Simulation summary

r2SCAN meta-GGA predicts that a sheet of ZrMo2O8 (zirconium molybdate) (+0.5% biaxial strain in its plane) has a CBM depth below vacuum of 5.5 eV. DFT-LDA predicts that CdI2-type platinum diselenide (+1.6% biaxial strain in the (0001) plane) has a N(E) within ~0.2 eV of E_F of 0.250 states/eV per atom. SevenNet-0 (machine-learned potential) gives CsCl-type LuAu (+3% biaxial strain in the (001) plane) an E_strain of 9.386 meV per atom and an average of the two in-plane principal stresses (tension taken as positive) of 2.426 GPa. DFT (PBEsol) gives InBBi2 (R3m) a mass per unit volume of 8.540 g/cc, a ⟨d_NN⟩ of 2.533 Å, a unit-cell parameter a of 3.618 Å, a lattice parameter c of 27.97 Å and a Bi-site bond distance averaged over the first neighbor shell of 2.317 Å. PBE+D3(BJ) gives InGa3Sb4 (R3m) (at 4 GPa) a calculated band gap of 0.0 eV. Measurements on Ga0.75In0.25Sb (alloy, F-43m) at ambient pressure find a band gap of 0.5 eV (polycrystal, 300 K, electrical and optical). r2SCAN meta-GGA gives Mg3ZnO4 (P4/mmm) a V/N of 9 A^3/atom. DFT (PBEsol) predicts that Fe2PtNi5 (Pmm2) (+2% uniaxial strain along [001]) has a longest Ni–neighbour distance in the first coordination sphere of 2.594 Å and a mean transverse strain ε_trans of -0.705 %. SevenNet-l3i5 (machine-learned potential) gives pyrite-type platinum dibismuthide (Pa-3) a ΔE_f of -0.2 eV atom⁻¹. DFT (PBE) predicts that Ba2ScNbO6 (Pmm2) (+2.4% biaxial strain in the (010) plane, other dimensions held) has a calculated band gap of 1.5 eV. PBE+D3(BJ) predicts that BiSb3Se4Te2 (Pm) (+0.8% biaxial strain in the (001) plane) has an E_strain of 0.767 meV per atom and an average of the two in-plane principal stresses (tension taken as positive) of 0.634 GPa. PBE+D3(BJ) gives Mo2S3Se (P3m1) a frequency of the lowest Γ-point optical mode (negative values denote imaginary frequencies) of 34.32 1/cm. DFT-LDA predicts that Li2TaSbO6 (R3) (-0.5% biaxial strain in the (0001) plane) has an E_strain of 0.541 meV per atom and an average of the two in-plane principal stresses (tension taken as positive) of -1.305 GPa. DFT (PBE) predicts that AlN (aluminum nitride) (-1% biaxial strain in the (10-10) plane) has an ε_s of 9. In experiments on unstrained AlN (wurtzite, P63mc), the static permittivity is 8.8. DFT (PBE) predicts that monoclinic Li2ZrO3 (C2/c) (-1% biaxial strain in the (001) plane) has an electron band mass of 0.76 m0. PET-OMAD-S+D3(BJ) (machine-learned potential) predicts that Ag2CO3 (silver carbonate) (P63/mmc) has a V/N of 13 A^3/atom. Measurements on Ag2CO3 (P21/m) find a volume of 12.57 Å³/atom (diffraction). DFT (PBE) gives YInGa2O6 (R3) a ΔE_f of -2.1 eV atom⁻¹. DFT (PBE) gives SnSi4C5 (P3m1) (-1.2% biaxial strain in the (0001) plane) a strain component in the direction normal to (0001) of 0.286 %. DFT (PBE) gives 2H-zinc sulphide (-1.2% biaxial strain in the (0001) plane) (remark: without LO-TO splitting) a highest Γ-point phonon frequency of 326 1/cm. Experiment gives unstrained ZnS (F-43m) a highest zone-centre phonon of 278 cm⁻¹ (at 16 K, by Raman scattering). PET-OMAD-S (machine-learned potential) predicts that ZrSn3S8 (R-3m) has a VRH shear modulus G of 27.62 GPa, an aggregate Young's modulus Y (VRH) of 67.54 GPa, a second-order elastic constant C11 of 84.59 GPa, a second-order elastic constant C12 of 23.53 GPa, a second-order elastic constant C13 of 17.01 GPa and a second-order elastic constant C33 of 81.66 GPa. DFT (PBE) gives SiC7 (P-43m) a Voigt-Reuss-Hill Poisson ratio ν_VRH of 0.121, an empirical Vickers hardness estimate of 51.02 GPa, a longitudinal sound velocity v_l (polycrystalline) of 15.25 km s⁻¹, a transverse sound velocity v_t of the polycrystalline aggregate of 10.02 km s⁻¹ and a Debye temperature derived from elastic moduli of 1715 K. HSE06@PBE predicts that cubic Ba2BiTaO6 (Fm-3m) (+3% uniaxial strain along [111]) has a calculated band gap of 3.5 eV. Measurements on Ba2BiTaO6 (R-3) find a band gap of 3.2 eV (film, 40 nm, optical absorption). GFN1-xTB (tight binding) gives GaAs (gallium arsenide) an empirical Vickers hardness estimate of 4.478 GPa, a longitudinal sound velocity v_l (polycrystalline) of 4.377 km s⁻¹, a transverse sound velocity v_t of the polycrystalline aggregate of 2.439 km s⁻¹ and a Debye temperature derived from elastic moduli of 279.9 K. In experiments on it, the Knoop hardness is 7.5 GPa (sphalerite, single crystal, 25 g load, varies with orientation), the longitudinal speed of sound is 5.2 km/s (293 K), the transverse speed of sound is 3.35 km/s (300 K) and the Debye temperature is 345 K (calorimetric, low-temperature T^3 limit of the heat capacity). DFT (PBEsol) predicts that hexagonal cobalt(II) sulfide has a frequency of the lowest Γ-point optical mode (negative values denote imaginary frequencies) of 92.51 1/cm. DFT (PBEsol) predicts that PtPb3P2 (P1) has a N(E) within ~0.4 eV of E_F of 0.357 states/eV per atom.